Calculated properties

Crystal; Space group; experimental value; Theory; Remark; Result
skutterudite CeRu4Sb12; -; -; revPBE+D3; -; volume 22.9 A^3/atom
hübnerite (manganese tungstate); -; -; r²SCAN0; in its own antiferromagnetic order; total magnetic moment per atom 0.00 μB/atom
skutterudite cobalt triarsenide; Im-3; -; DFT (LDA); without LO-TO splitting; top zone-centre optical mode 333 cm-1
CaCuP2O7; P21/c; -; DFT (r2SCAN); -; cohesive energy 5.39 eV/atom
C15 TaCo2; -; -; r²SCAN0; -; spin moment per Co atom 2.07 Bohr magnetons
Bi4GeTe7; P-3m1; -; r²SCAN+D4; -; volume 33.9 A^3/atom
rock-salt chromium nitride; Fm-3m; CrN (Fm-3m): highest zone-centre phonon 403 cm⁻¹ (film, 300 K, far-infrared ellipsometry); PET-OMat, harmonic, on a structure that the potential relaxed and DFT didn't; without LO-TO splitting; top zone-centre optical mode 190 cm-1
KCN; Pmmn; a = 4.192 Å (5 K, neutron powder diffraction, on the paper's own axes); PBE0; -; "lattice constant a 4.233 Å; unit cell dimension b 6.177 Å; cell length c 5.306 Å"